DFT-r2SCAN run on Rb2U2O7 (space group P21/c) finished: volume per atom = 17.9 Å^3/atom [measured: volume 17.53 Å³/atom (diffraction)]